compound & space group & system & method & remark & result & measured \\
\hline
O5Sb2 & P21/c, #14 & +0.8% (100) biaxial strain & GGA-PBEsol & doubtful: this method may have relaxed the cell to another structure than the given one & direction-averaged hole mass m_h (harmonic mean) 0.843 mₑ & - \\
Hf2MgO5 & Cmcm, #63 & +1% (010) biaxial strain & SevenNet-0 (machine-learned potential) & - & strain energy E_s 2.025 meV/atom; mean in-plane normal stress in the tension-positive convention 2.388 GPa & - \\
AlAs4B3 & Imm2, #44 & under an applied pressure of 4.5 GPa & GFN1-xTB (tight binding) & - & atomic volume 14.5 Å³/atom & - \\
α-ILiO3 & - & +1% (0001) biaxial strain & GGA-PBE & - & lowest zone-centre optic mode frequency (negative when imaginary) 72.53 1/cm; relative permittivity ε_r (electronic contribution, averaged over directions) 3.550; static refractive index n(0) averaged over directions 1.884; Δn (n_e − n_o) -0.148 & unstrained ILiO3 (P63): electronic permittivity = 3.06 (along c, measured optical dielectric tensor), refractive index = 1.86 (single crystal); unstrained ILiO3 (α, P63): size of the birefringence = 0.15 (single crystal, approximate, no - ne) \\
rutile VO2 & P42/mnm & +0.8% biaxial strain in the (100) plane & GGA-PBEsol & - & lattice parameter c 2.829 Å; calculated density 4.734 g/cm^3; ⟨d_NN⟩ 1.912 Å; shortest O–neighbor distance in the first coordination shell 1.912 Å; maximum distance from O to its first-shell neighbors 1.921 Å; ε_zz (z normal to the (100) plane) -1.001 % & unstrained VO2 (tetragonal VO2(R), P42/mnm): a = 4.554, c = 2.856 Å (above the 68 C transition); unstrained VO2 (tetragonal, P42/mnm): density = 4.65 g/cm³ (theoretical density) \\
O2Si & I41/amd, #141 & - & GGA-PBEsol & - & calculated density 3.844 g/cm^3; ⟨d_NN⟩ 1.766 Å; a 3.501 Å; lattice parameter c 8.471 Å; mean distance between the silicon site and the 6 closest atoms 1.779 Å & O2Si (amorphous, quartz glass): density = 2210 kg/m³ (293 K) \\
CsO8P2Sb & P-3, #147 & +1.6% [0001] uniaxial strain & GGA-PBEsol & - & atomic volume 15.8 Å³/atom & unstrained CsO8P2Sb (P-3): volume = 15.50 Å³/atom (293 K, diffraction) \\
MgN2Sn & R3m, #160 & - & revPBE+D3(BJ) & without LO-TO splitting & ω_max(Γ) 662 1/cm & - \\